Computed values

crystal, space group, case, functional, remark, net magnetization [μ_B/atom], experiment
trigonal BaMnO6SnSr, "P3m1, No. 156", -, DFT-HSE06, -, 0.30, -
orthorhombic AlBi2FeO6, "Amm2, No. 38", -, DFT-PBE, -, 0.50, -
mawbyite (As2Fe2H2O10Pb), -, ferromagnetic order, DFT-r2SCAN, -, 0.59, -
Sr3MnIrO6, R-3c, -, DFT-r2SCAN, -, 0.36, -
orthorhombic CuMg2O4Zn, "Amm2, No. 38", -, DFT-PBEsol, -, 0.12, -
FeI2, P-3m1, -, DFT-PBE, -, 1.33, -
ZrTiCl6, P-31m, -, rev-vdW-DF2, -, 0.07, -
trigonal CdMn2Te3, "P3m1, No. 156", "under uniaxial strain of +2% in the [0001] direction, other dimensions fixed", DFT-PBE, -, 0.00, -
monoclinic F6MgMnNa, "C2/c, No. 15", -, PBE+U, -, 0.44, -
rock-salt CrN, Fm-3m, -, LAK, not the ground state, 1.49, -
V2ReO6, P42/mnm, -, PBE+U, -, 0.56, -
tetragonal AgAs2Mn2Pd, "P-4m2, No. 115", -, DFT-PBE, not the ground state, 1.39, -
monoclinic O8Ti3V, "Cm, No. 8", (001) in-plane biaxial strain of -2%, DFT-r2SCAN, -, 0.08, -
tetragonal Fe5Ni3Pt2, "P4/mmm, No. 123", -, DFT-r2SCAN, -, 1.74, -
trigonal MoS3SeV, "P3m1, No. 156", (0001) in-plane biaxial strain of -3.6%, DFT-r2SCAN, -, 0.15, -
rhombohedral MgMn2Ni4Si, "R-3m, No. 166", -, DFT-PBEsol, -, 1.01, -
monoclinic GeMn2Si, "P2_1, No. 4", +3.38% shear deformation between [100] and [010], DFT-PBE, -, 0.51, "unstrained MnSi0.5Ge0.5 (alloy, B20 cubic chiral, P213): saturation moment per atom = 0.5 μB (high-field magnetization)"
hexagonal MoReTe4, "P-6m2, No. 187", -, DFT (LDA), -, 0.03, -
cubic La2O6RuSc, "Fm-3m, No. 225", -, DFT-PBEsol, -, 0.09, -
YMnSi, P4/nmm, -, DFT (LDA), -, 0.64, -
tetragonal Co4Ni3, "I4/mmm, No. 139", -, SCAN, -, 1.34, -
trigonal Ag2Al3Co, "P3m1, No. 156", "AFM, alternating (10-10) planes", BLYP, -, 0.00, -
monoclinic NbO8Ti2V, "C2/m, No. 12", under 1.5 GPa, DFT (LDA), -, 0.16, -
FeNiB2, I-4m2, +2.4% biaxial strain in the (100) plane, DFT-PBE, -, 0.31, -